Experimentally, unstrained MoIr3 (P63/mmc) has a volume of 14.29 Å³/atom (diffraction). When D019 MoIr$_3$ (uniaxial [1-100] strain of -1.5%) is calculated with r2SCAN, the V/N is 14.3 Å³/atom.
We ran rev-vdW-DF2 on Mo$_2$Re$_2$S$_7$Se (P3m1) (under an applied pressure of 2 GPa) and found that its V/N is 17.3 Å³/atom.